First-principles data

compound; symmetry; case; method; remark; result; lab value
CsAlSeS; Ama2; -; TPSSh; doubtful: it includes the strain energy of another functional's geometry; energy of mixing from CsAlS2 and CsAlSe2 in the Ama2 structure -5.566 meV/atom; -
rhombohedral Zr2GaP; R-3m, #166; -; HSE12; -; lowest optical phonon at the zone centre (negative if imaginary) 153.2 cm⁻¹; -
monoclinic Sr4CdCuP2As2; Pm, #6; -; r²SCAN; -; lowest optical phonon at the zone centre (negative if imaginary) 48.36 cm⁻¹; -
orthorhombic RbNa2H3; Immm, #71; keeping the CsNa2H3 lattice; HSE06+BSE; -; "binding energy of the lowest direct exciton 0.918 eV; energy of the lowest bright exciton 3.272 eV; refractive index at 589 nm with excitons 2.040"; -
beta′-MoO3; -; -; HSE; -; theoretical band gap 2.83 eV; MoO3 (Pnma): band gap = 2.8 eV (powder, diffuse reflectance)
Ti2ZnGe; P4/mmm; -; LDA; -; lowest optical phonon at the zone centre (negative if imaginary) 153.7 cm⁻¹; -
TaV3Ge2C2; P3m1; -; GGA-PBEsol; -; formation energy -0.57 eV per atom; -
trigonal Ta2Sn2S7Se; P3m1, #156; +0.75% [11-20] uniaxial strain; HSE06+D3(BJ); -; "density of states within about 0.4 eV of the Fermi level 0.238 states/eV per atom; energy relative to the unstrained cell 0.503 meV/atom; uniaxial stress, positive in tension 1.032 GPa"; -
tetragonal Sr2FeO2F2; I4/mmm, #139; -2.4% [110] uniaxial strain; GGA-PBEsol; -; "density of states within about 0.2 eV of the Fermi level 0.331 states/eV per atom; spin polarisation near the Fermi level -65.76 %; largest spin moment on one atom 2.475 μB; energy relative to the unstrained cell 3.616 meV/atom"; -
hexagonal Sr2CuGa3; P-6m2, #187; -; SevenNet-0 (machine-learned potential); without LO-TO splitting; highest zone-center phonon frequency 178 cm⁻¹; -
orthorhombic ordered Hg0.25Mg0.75Se; Amm2, #38; -; LDA; -; volume 25.9 Å³ per atom; -
tetragonal Ba2Fe2OSe2F2; I4/mmm, #139; -; r²SCAN+SOC; -; "density of states within about 0.2 eV of the Fermi level 0.242 states/eV per atom; largest spin moment on one atom 3.549 μB; largest orbital moment on one atom, in size 0.055 μB"; -